Calculations on RaNb8O14 in Pbam with DFT (r2SCAN) yield a volume of 12.6 Å³ per atom.
Calculations on Ti$_{6}$Sn$_{2}$C in Fm$\bar{3}$m, cubic with DFT (r2SCAN) yield a volume of 16.3 Å³ per atom.
With DFT (r2SCAN), we obtain for CuHgS$_{2}$ in I$\bar{4}$2d, tetragonal a volume of 21.1 Å³ per atom.
With HSE06+D3, we obtain for GaSiTe$_{3}$ in P$\bar{3}$1m, trigonal a volume of 27.1 Å³ per atom.
With DFT (r2SCAN), we obtain for D022 VNi3 in I4/mmm a volume of 10.8 Å³ per atom. Experiment gives it a volume of 11.14 Å³/atom (diffraction).
With DFT (r2SCAN), we obtain for Ga2BiP in I-42d a volume of 25.3 Å³ per atom.
With DFT (r2SCAN), we obtain for Ti2Co in Fd-3m a volume of 14.6 Å³ per atom.
With DFT (r2SCAN), we obtain for Zr$_{2}$CuGe$_{4}$ in Cmcm, orthorhombic a volume of 17.2 Å³ per atom.
With r²SCAN+rVV10, we obtain for RbHS$_{3}$ in P2$_{1}$, monoclinic a volume of 24.1 Å³ per atom.
With hybrid DFT (HSE06), we obtain for NaScSnO$_{4}$ in Pmc2$_{1}$, orthorhombic a volume of 11.9 Å³ per atom.
Calculations on Mg$_{2}$Ga$_{2}$Se$_{2}$S$_{3}$ in P1, triclinic with DFT (r2SCAN) yield a volume of 23.6 Å³ per atom.
With r²SCAN+rVV10, we obtain for Na$_{2}$AsTe$_{3}$ in P2$_{1}$/c, monoclinic a volume of 33.4 Å³ per atom.
With DFT (r2SCAN), we obtain for Rh$_{4}$Zn$_{3}$As in Im$\bar{3}$m, cubic a volume of 13.4 Å³ per atom.
Calculations on CdSbAs in R3m, rhombohedral with r²SCAN+rVV10 yield a volume of 24.6 Å³ per atom.
Calculations on PbZrO$_{3}$ in R$\bar{3}$, rhombohedral with HSE06+D3 yield a volume of 16.1 Å³ per atom. As measured, PbZrO3 (Pbam) has a volume of 14.25 Å³/atom (300 K, diffraction).
Calculations on RbMgSbO$_{4}$·6H$_{2}$O in Pmn2$_{1}$, orthorhombic with r²SCAN+rVV10 yield a volume of 10.1 Å³ per atom.
With DFT (r2SCAN), we obtain for HfZr4C4 in C2/m a volume of 14.4 Å³ per atom.
Calculations on Pd$_{3}$Cu$_{13}$ in P4/mmm, tetragonal with DFT (r2SCAN) yield a volume of 12.2 Å³ per atom.
Calculations on Ca$_{4}$S$_{3}$ in Pm$\bar{3}$m, cubic with rev-vdW-DF2 yield a volume of 25.6 Å³ per atom.
Calculations on Mg$_{2}$ZnSe$_{2}$S in Cc, monoclinic with DFT (r2SCAN) yield a volume of 23.8 Å³ per atom.
Calculations on Mn3Au11 in C2/m with DFT (r2SCAN) yield a volume of 17.0 Å³ per atom.
Calculations on Cs$_{4}$Au$_{7}$Sn$_{2}$ in R$\bar{3}$m, rhombohedral with DFT (r2SCAN) yield a volume of 31.6 Å³ per atom. Experiment gives Cs4Au7Sn2 (R-3m) a volume of 30.41 Å³/atom (diffraction).
With DFT (r2SCAN), we obtain for Ra$_{3}$MoO$_{6}$ in Fm$\bar{3}$m, cubic a volume of 18.3 Å³ per atom.
With DFT (r2SCAN), we obtain for ZnIn$_{5}$S$_{8}$ in F$\bar{4}$3m, cubic a volume of 22.7 Å³ per atom.
Calculations on AuGeTe in Pmn2$_{1}$, orthorhombic with r²SCAN+rVV10 yield a volume of 25.7 Å³ per atom.
Calculations on PtSnO$_{4}$ in Cmmm, orthorhombic with hybrid DFT (HSE06) yield a volume of 11.4 Å³ per atom.
With DFT (r2SCAN), we obtain for Sr$_{3}$GeN$_{3}$ in R$\bar{3}$, rhombohedral a volume of 18.9 Å³ per atom.
Calculations on Ba$_{8}$ZrTi$_{7}$O$_{24}$ in I4mm, tetragonal with r²SCANh yield a volume of 13.1 Å³ per atom.
With r²SCANh, we obtain for Ga$_{2}$AlN$_{3}$ in Imm2, orthorhombic a volume of 11.0 Å³ per atom.
Calculations on Mg$_{4}$SiS$_{6}$ in Cc, monoclinic with DFT (r2SCAN) yield a volume of 21.6 Å³ per atom.
Calculations on GeSe$_{2}$ in I$\bar{4}$2d, tetragonal with hybrid DFT (HSE06) yield a volume of 28.7 Å³ per atom.
With DFT (r2SCAN), we obtain for Tb(SH)S in P2$_{1}$/m, monoclinic a volume of 19.3 Å³ per atom.